DFT results

optPBE-vdW run on cubic CoMg in #221 finished: net magnetic moment = 0.32 μB per atom
PBEsol run on rhombohedral NiAu in #166 finished: density of states within about 0.4 eV of the Fermi level = 1.325 states/eV per atom, spin polarisation near the Fermi level = -44.70 %, highest zone-centre vibration of the computed cell = 249.1 cm⁻¹, largest spin moment on one atom = 0.414 μB
r²SCAN run on ZrGa2Al in P4/mmm finished: density of states within about 0.2 eV of the Fermi level = 0.438 states/eV per atom, Drude plasma energy (mean over directions) = 7.247 eV, Drude plasma energy (in the basal plane) = 7.362 eV, Drude plasma energy (along c) = 7.010 eV, resistivity times mean free path, ρλ (mean over directions) = 9.152 10⁻¹⁶ Ω m², resistivity times mean free path, ρλ (in the basal plane) = 8.894 10⁻¹⁶ Ω m²
MS1 run on tetragonal WIr in #129 finished: volume = 14.8 Å³ per atom [experiment: WIr (Pmma): volume 14.78 Å³/atom (diffraction)]
MACE-MPA-0 (machine-learned potential) run on orthorhombic MgTa2S6 in #44 (remark: without LO-TO splitting) finished: highest zone-center phonon frequency = 441 cm⁻¹
r²SCAN run on Mg2HfO4 in Fd-3m, at 12 GPa (remark: without LO-TO splitting) finished: highest zone-center phonon frequency = 851 cm⁻¹
MACE-MPA-0 (machine-learned potential) run on tetragonal Pt2CuZn in #123 finished: lowest optical phonon at the zone centre (negative if imaginary) = 91.16 cm⁻¹
HSE06 run on L12 Fe3Ga, [001]–[110] shear strain: +1.5% (remark: without LO-TO splitting) finished: highest zone-center phonon frequency = 300 cm⁻¹
PBEsol run on tetragonal BaCrNiAs2 in #119, biaxial ε_∥ = +2.4%, (100) plane finished: lowest optical phonon at the zone centre (negative if imaginary) = 79.43 cm⁻¹
r²SCAN run on tetragonal ordered MgS0.2Te0.8 in #119 (remark: without LO-TO splitting) finished: highest zone-center phonon frequency = 317 cm⁻¹
LDA run on β-CuCNS in #186 finished: mean electronic relative permittivity = 4.936, long-wavelength refractive index (mean over directions) = 2.222, birefringence (extraordinary less ordinary index) = 0.551
PET-MAD-S 1.6 (machine-learned potential) run on cubic SrCaPtCu in #216 finished: volume = 23.3 Å³ per atom
PBEsol run on orthorhombic ordered Sn0.375Si0.125Ge0.5 in #25, at 6 GPa finished: density of states within about 0.2 eV of the Fermi level = 0.068 states/eV per atom
MACE-MPA-0 (machine-learned potential) run on monoclinic Zr3TaSi4 in #6 finished: volume = 17.0 Å³ per atom
LDA run on tetragonal Li2MgGeTe4 in #82 finished: theoretical band gap = 1.06 eV
r²SCAN run on cubic Si4GeC3 in #215, biaxial ε_∥ = -0.8%, (001) plane finished: density = 3.664 g/cm³, mean distance to the nearest neighbour = 1.987 Å, shortest distance from C to its first shell of neighbours = 1.958 Å, longest distance from C to its first shell of neighbours = 1.961 Å, strain normal to the (001) plane = 0.547 %
PBEsol run on CdGa3 in P4/mmm finished: formation energy = 0.05 eV per atom
r²SCAN run on wurtzite GeC finished: transverse speed of sound in a polycrystal = 5.239 km/s, elastic Debye temperature = 750.9 K
PET-MAD-S 1.6 (machine-learned potential) run on orthorhombic Hf2TiZr6Ag3 in #65 finished: bulk modulus = 91 GPa
PBEsol run on YScO3 in R3c finished: bulk modulus = 156 GPa
HSE12+SOC run on tetragonal CaRuAl2 in #123 finished: theoretical band gap = 0.00 eV
vdW-DF-cx run on tetragonal ordered Mg0.5Hg0.5Te in #115 finished: volume = 34.4 Å³ per atom
HISS run on monoclinic AsTe2 in #12, [001]–[010] shear strain: +3% finished: theoretical band gap = 0.00 eV
PBEsol run on In4SnO8 in C2/m, -2.4% uniaxial strain along [001], other dimensions held finished: static dielectric constant = 11.3